DFT results

According to DFT (r2SCAN), orthorhombic CaB₂C₄ (Ama2) has an atomic volume of 11.3 Å3/atom. At the DFT (r2SCAN) level, cubic WAlSr₂O₆ (Fm3̄m) shows an atomic volume of 11.6 Å3/atom. According to r2SCAN+U, orthorhombic CoZnO₂ (Pmc2₁) has an atomic volume of 11.9 Å3/atom. At the DFT (r2SCAN) level, trigonal Sc₅B₄N₃ (P3̄m1) shows an atomic volume of 10.7 Å3/atom. In the lab, V2C (Pbcn) shows a volume of 10.99 Å³/atom (diffraction). According to DFT (r2SCAN), V2C (Pnma) has an atomic volume of 10.8 Å3/atom. According to DFT (r2SCAN), Ga3AlO6 (Cm) has an atomic volume of 10.2 Å3/atom. Measurements on Li2O (Fm-3m) find a volume of 8.19 Å³/atom (diffraction). At the DFT (r2SCAN) level, cubic lithium oxide (Pn3̄m) shows an atomic volume of 11.8 Å3/atom. At the r2SCAN+U level, trigonal VRh₁₁O₁₈ (P3̄) shows an atomic volume of 10.5 Å3/atom. At the DFT (r2SCAN) level, hexagonal Nb₄ScB₆P₂ (P6̄m2) shows an atomic volume of 11.3 Å3/atom. According to DFT (r2SCAN), trigonal MgNa₃P (P3̄m1) has an atomic volume of 30.6 Å3/atom. According to r2SCAN+U, KNbWO6 (F-43m) has an atomic volume of 13.2 Å3/atom. At the DFT (r2SCAN) level, Ti4Mo3 (R-3) shows an atomic volume of 16.1 Å3/atom.